First-principles data

formula & symmetry & case & method & remark & theoretical energy gap [eV] & experiment \\
\hline
Ag2Ni3Sn2 & C2/m & - & PBE & - & 0.00 & - \\
rhombohedral BiLiTe$_{2}$ & No. 166 & - & PBE & - & 1.08 & - \\
orthorhombic antimony sesquioxide & No. 56 & +3% equibiaxial strain in (001) & HSE06@PBE & - & 3.17 & Sb2O3 (Pccn): optical gap 3.32 eV (taking the transition as direct, at an unstated temperature, by diffuse reflectance, on a powder) \\
tetragonal VTiO$_{4}$ & No. 119 & pressure: 4 GPa & LAK & - & 0.00 & - \\
PbFCl & P63/mmc & +0.5% uniaxial strain along [0001] & HSE06 & - & 4.57 & unstrained PbFCl (P4/nmm): band gap 5.2 eV (single crystal, reflection spectroscopy) \\
rhombohedral Cu$_{7}$Mo$_{6}$ & No. 166 & +3% biaxial strain in (0001), no Poisson relaxation & LDA (VWN) & - & 0.00 & - \\
orthorhombic ordered Ba$_{0.5}$Sr$_{0.5}$ZrO$_{3}$ & No. 38 & [100], [010] shear strain component = +3.38% & GW (G0W0@PBE) & - & 4.58 & - \\
cubic InPt$_{3}$ & No. 221 & at the lattice parameters of Pt$_{3}$Ag & BLYP & - & 0.00 & unstrained InPt3 (Cu3Au type, Pm-3m): band gap 0 eV (a metal, no gap) \\
tetragonal Na$_{2}$Tl$_{2}$PBr & No. 99 & - & HSE06@PBE & - & 0.77 & - \\
trigonal In$_{2}$O$_{3}$ (diindium trioxide) & No. 152 & -1% equibiaxial strain in (11-20) & r²SCAN+rVV10 & - & 0.82 & unstrained In2O3 (cubic, Ia-3): band gap 2.8 eV \\
orthorhombic ordered Ge$_{0.5}$Si$_{2}$Sn$_{0.5}$C$_{2}$ & No. 44 & +1% equibiaxial strain in (001) & r2SCAN & - & 0.00 & - \\
orthorhombic ordered Ga$_{0.8}$Al$_{0.2}$As$_{0.8}$Sb$_{0.2}$ & No. 44 & -3.6% [001] uniaxial strain, lateral dimensions fixed & GW (G0W0@PBEsol) & - & 0.98 & - \\
half-Heusler TbNiSb & F-43m & - & PBE & - & 0.00 & - \\
HfSn3O8 & I-42m & at 5 GPa & PBEsol & - & 1.92 & - \\
2H-WSe2 & P63/mmc & - & LDA & - & 0.83 & band gap 1.2 eV (2H) \\
ordered Sn$_{0.5}$Ge$_{0.5}$Bi$_{2}$Se$_{4}$ & - & sheet & HSE06 & - & 0.22 & - \\
monoclinic ordered Hf$_{0.5}$Ti$_{0.5}$O$_{2}$ & No. 4 & - & PBE & - & 2.56 & Hf0.5Ti0.5O2 (orthorhombic, Pbcn): optical gap 3.42 eV (film, annealed, indirect allowed transition, XPS Hf:Ti 0.38:0.62, optical absorption) \\
In5AlAs6 & Cm & on the lattice of In5AlSb6 & PBE0 & - & 0.30 & - \\
hexagonal Ca$_{3}$TiCBi$_{2}$ & No. 187 & - & PBE & - & 0.00 & - \\
pyrite titanium(IV) oxide & - & - & vdW-DF-C09 & - & 1.44 & TiO2 (anatase, I41/amd): band gap 3.3 eV (298 K, stated as direct) \\
tetragonal ordered InCl$_{0.5}$I$_{0.5}$ & No. 123 & - & PBE & - & 1.04 & - \\
orthorhombic ordered Cd$_{0.8}$Hg$_{0.2}$Se$_{0.4}$Te$_{0.6}$ & No. 44 & +1% biaxial strain in (100), no Poisson relaxation & PBEsol & doubtful: the gap is so narrow that the bands may be crossed or inverted & 0.02 & - \\
orthorhombic ordered InP$_{0.125}$As$_{0.75}$Sb$_{0.125}$ & No. 25 & - & PBE & - & 0.00 & - \\
orthorhombic ordered Zn$_{0.5}$Hg$_{0.5}$S$_{0.5}$Se$_{0.5}$ & No. 25 & -3% equibiaxial strain in (001) & HSE06 & - & 1.02 & - \\